GGA-PBEsol run on MnFe3 (space group R-3m), -1.2% uniaxial strain along [0001] finished: unit-cell parameter a = 7.909 angstrom, lattice constant c = 2.361 angstrom, ρ = 8.667 g/cm3, avg. NN distance r_NN = 2.361 angstrom, d_min(Fe–first shell) = 2.361 angstrom, longest Fe bond length in the first coordination shell = 2.415 angstrom
LDA (VWN) run on MnCo2Pt9 (space group P4/mmm, tetragonal) finished: net magnetic moment μ = 0.8 μB per atom
LDA run on ZrP2O6H2 (space group P-3m1, trigonal), +1.6% (0001) biaxial strain, out-of-plane dimension fixed finished: average electron effective mass = 0.92 m0
LDA run on HfPt2SSe5 (space group P3m1, trigonal) (remark: doubtful: the gap is so narrow that the bands may be crossed or inverted) finished: theoretical band gap = 0.1 eV
rVV10 run on C10H6Tl2F4N4 (space group C2/m, monoclinic) (remark: doubtful) finished: hole effective mass m_h* harmonically averaged over directions = 2.457 m0
RPA@r2SCAN run on MgGeSe2 (space group P4/mmm) finished: heat of formation = -0.8 eV per atom
r2SCAN+rVV10 run on Zr2Nb2B3 (space group C2/m, monoclinic), keeping the Zr2Nb2C3 lattice finished: theoretical band gap = 0.0 eV
r²SCAN run on Hf10Ga6N (space group P-31m, trigonal), +1.5% [11-20]/[1-100] shear strain finished: DOS within ~0.4 eV of E_F = 0.605 states/eV per atom, total energy per atom referenced to zero strain = 0.911 meV/atom, shear stress σ_s = 1.143 GPa
HSE run on SrMnSn3 (space group Pm-3m, cubic), keeping the SrMnGa3 lattice finished: DOS within ~0.4 eV of E_F = 0.363 states/eV per atom, electron spin polarization in an energy window around E_F = 19.29 %, largest local magnetic moment (spin contribution) = 2.989 Bohr magnetons
r²SCAN run on antiperovskite La3InN (space group Pm-3m, cubic), +3% (001) biaxial strain finished: V/N = 28 Å³/atom [measured: unstrained La3InN (Pm-3m): volume 26.96 Å³/atom (diffraction)]
HSE06+D3 run on Zr2PtS6 (space group P-31m, trigonal), +2% (0001) biaxial strain finished: theoretical band gap = 2.1 eV
SevenNet-0 (machine-learned potential) run on CsAgCdSe2 (space group I-4m2, tetragonal) finished: incompressibility = 14 GPa
HSE run on Mn5Fe2Ni3 (space group P4/mmm, tetragonal) finished: DOS within ~0.2 eV of E_F = 0.203 states/eV per atom, electron spin polarization in an energy window around E_F = 99.97 %, largest local magnetic moment (spin contribution) = 3.938 Bohr magnetons
MACE-MPA-0 (machine-learned potential) run on VRuNiSi3 (space group Pmm2) finished: shear modulus (VRH average) = 34.66 GPa, Hill Young's modulus E_H = 96.48 GPa, Voigt-Reuss-Hill Poisson ratio ν_VRH = 0.392, v_L (polycrystal) = 5.919 km s⁻¹, transverse sound velocity v_t of the polycrystalline aggregate = 2.495 km s⁻¹, Θ_D (elastic) = 343.2 K
GGA-PBEsol run on B2 CaCd (space group Pm-3m) finished: DOS within ~0.2 eV of E_F = 0.641 states/eV per atom, mean carrier speed at the Fermi energy = 7.039 10⁵ m/s, ΔE relative to Pnma = -49.30 meV/atom
PET-OMat-S (machine-learned potential) run on MnTiSb2 (space group P-3m1) finished: V/N = 21 Å³/atom
GGA-PBEsol run on LaLu5N6 (space group C2/m, monoclinic) finished: V/N = 14 Å³/atom
r²SCAN run on Pb2BeSSe2 (space group I4mm) finished: V/N = 25 Å³/atom
r²SCAN run on Ta6Te (space group C2/c, monoclinic) finished: ρ = 14.63 g/cm3, avg. NN distance r_NN = 2.760 angstrom, unit-cell parameter a = 7.667 angstrom, b-axis lattice constant = 14.51 angstrom, lattice constant c = 5.258 angstrom, angle between the a and c axes of the conventional cell = 109.7 degrees
MACE-MPA-0 (machine-learned potential) run on MgNi2Ga (space group Pm-3m, cubic) finished: shear modulus (VRH average) = 41.11 GPa, Hill Young's modulus E_H = 109.6 GPa, max. Γ phonon freq. (computed cell) = 301.8 1/cm, energy difference ΔE with respect to the Fm-3m ordered configuration = 13.98 meV/atom, Voigt-Reuss-Hill Poisson ratio ν_VRH = 0.333
mTASK run on Ag3Co5 (space group Pmm2, orthorhombic) finished: net magnetic moment μ = 1.2 μB per atom
rev-vdW-DF2 run on Sr2TeI2 (space group P-3m1) finished: average electron effective mass = 0.50 m0
r²SCAN run on CaGa2SSe3 (space group P1) finished: V/N = 26 Å³/atom
GGA-PBEsol run on Pb2SiGe2 (space group R3m, rhombohedral) finished: heat of formation = 0.3 eV per atom